Computed values

compound  space group  system  method  remark  result  observed
ordered Ga0.5In0.5N  R-3m  (0001) in-plane biaxial strain of -1.2%  HSE06@PBE  -  computed bandgap energy 1.71 eV  Ga0.5In0.5N (alloy, wurtzite, P63mc): band gap 1.75 eV (film, 295 K, optical absorption)
Fe2Pd  I4/mmm  -  r²SCAN  -  net spin moment 2.06 Bohr magnetons per atom  -
Zn2NiO3 (zinc nickel oxide)  P-3m1  -  HSE06  -  highest spin magnetic moment among all atomic sites 1.706 μ_B  -
B20 nickel monosilicide  -  -  r²SCAN+rVV10  -  electronic density of states near the Fermi level (within about 0.2 eV) 0.308 states/eV per atom  -
Ca3Co4Cd8 intermetallic  I4/mmm  -  PBE  -  net spin moment 0.00 Bohr magnetons per atom  -
Janus SnSSe  P3m1  +3.6% uniaxial strain along [11-20]  PBE+D3(BJ)  -  effective mass of electrons 0.32 m₀  -
α-Ti  P63/mmc  -  MACE-MPA-0 (machine-learned potential)  without LO-TO splitting  top zone-centre optical mode 115 cm^-1  -
Ba2SrTi3O9 (barium strontium titanium oxide)  P4/mmm  -  PBEsol  -  E_form -3.23 eV per atom  -